crystal  symmetry  system  method  result  measured
Li4PtHfO6  C2  -  DFT-HSE06  calculated direct gap Eg^dir 4.20 eV; calculated fundamental gap including spin–orbit effects 4.07 eV; calculated min. direct gap (incl. SOC) 4.15 eV  -
Nb6IrSn  Pm-3  -  DFT-r2SCAN  unscreened Drude plasma frequency ħω_p 3.28 eV; energy of the lowest plasmon mode 20.43 eV; plasmonic quality factor −ε1/ε2 at 633 nm 0.21; percentage of solar radiation absorbed by an opaque slab 34 %; fraction of daylight transmitted by a 10-nm-thick film 13 %; avg. Im ε_inter for λ from 800 to 2500 nm 61  -
TlSrCl3  Cmcm  -  r2SCAN+rVV10  electron effective mass m* 0.57 mₑ  -
Na2BiInI6  R3  -  r2SCAN+rVV10  Bi-site Vzz 1.37 ×10²¹ V/m²; (Vxx − Vyy)/Vzz at the Bi site 0.00; magnitude of e²qQ/h at the Bi site 14.0 MHz; highest ν_NQR(Bi) 2.33 MHz; In-site Vzz 0.48 ×10²¹ V/m²; (Vxx − Vyy)/Vzz at the In site 0.00  -
Y6ZnGa2  Immm  -  DFT-r2SCAN  formation energy -0.43 eV/atom  -
CrV2O7  Pa-3  -  r2SCAN+U  net spin moment 0.20 μ_B/atom  -
Sr6Rh2Sn  Immm  -  DFT-r2SCAN  electron population outside the atomic regions per formula unit 0.65  -
Cs2WSe4  Pnma  -  r2SCAN+rVV10  b-axis hole mass mh,b 0.88 mₑ; hole effective mass along c 1.7 mₑ; effective hole mass parallel to a 7.4 mₑ  -
SrAgIn3  I4mm  -  DFT-r2SCAN  CIELAB lightness L* 80; redness (a*) 4; colour coordinate b* -2; CIELAB chroma C* 4  -
strontium metaniobate  Pbam  -  DFT-HSE06  calculated direct gap Eg^dir 4.58 eV; calculated fundamental gap including spin–orbit effects 4.12 eV  SrNb2O6 (P21/c): band gap 4.18 eV (powder, UV-vis diffuse reflectance absorption edge)
CuCd2F8  C2/m  -  r2SCAN shifted to the HSE06 gap  n(589 nm) at 19° from the a axis 2.51; refractive index at 589 nm for light polarized along b 2.15; 589 nm refractive index for polarization 39° off the c-axis 2.41  -
MnAgAuZn  F-43m  197Au nuclear gamma resonance (NGR) spectrum  DFT-r2SCAN  quadrupole splitting (QS) at the Au site 0.00 mm/s  -